{"formula": "PbSnSSe", "sg": "Amm2, #38", "case": "-3% [100] uniaxial strain, lateral dimensions fixed", "xc": "r²SCAN+rVV10", "strain energy [meV/atom]": 6.567, "uniaxial stress (+ tensile, − compressive) [GPa]": -2.662}
{"formula": "Cu", "sg": "Fm-3m", "xc": "MEAM (force field)", "atomic volume [Å^3/atom]": 11.8, "expt.": "volume 11.81 Å³/atom (diffraction)"}
{"formula": "TaW2Mo2C5", "sg": "P3m1, #156", "xc": "PBEsol", "atomic volume [Å^3/atom]": 10.4}
{"formula": "Co3PdPt2", "sg": "P3m1, #156", "xc": "MACE-MPA-0 (machine-learned potential)", "B_0 [GPa]": 212}
{"formula": "LuScO3", "sg": "P3m1, #156", "xc": "LDA", "atomic volume [Å^3/atom]": 11.2}
{"formula": "CrO3", "sg": "Ama2, #40", "case": "uniaxial [001] strain of +1.5%", "xc": "PBE+D3(BJ)", "computed minimum vertical band gap [eV]": 2.004, "expt.": "unstrained CrO3 (Ama2): band gap 2.0 eV"}
{"formula": "zinc-blende GaAs", "sg": "F-43m", "case": "+4.5% shear strain between [110] and [001]", "xc": "r2SCAN", "remark": "without LO-TO splitting", "top zone-centre optical mode [1/cm]": 271, "expt.": "unstrained GaAs (F-43m): highest zone-centre phonon 268.2 cm⁻¹ (far-infrared ellipsometry)"}
{"formula": "anti-CdI2-type Ta2C", "case": "+1% equibiaxial strain in (0001)", "xc": "PBEsol", "strain along the (0001) plane normal [%]": -0.545}
{"formula": "MgSnO2", "sg": "P4_2mc, #105", "xc": "PBE", "formation energy per atom [eV per atom]": -1.77}
{"formula": "GeSb2S4", "case": "2D sheet, under an in-plane biaxial strain of +1%", "xc": "r2SCAN", "computed band-gap energy [eV]": 0.18}
{"formula": "HfTaAlC", "sg": "P-3m1, #164", "xc": "PET-OMat-S (machine-learned potential)", "lowest zone-centre optic mode frequency (negative when imaginary) [1/cm]": 54.15}
{"formula": "Ba3HfZr2O9", "sg": "Cmmm, #65", "case": "+3% equibiaxial strain in (001)", "xc": "PBEsol", "first-shell O bond distance (max.) [Å]": 2.166, "strain along the (001) plane normal [%]": -1.380}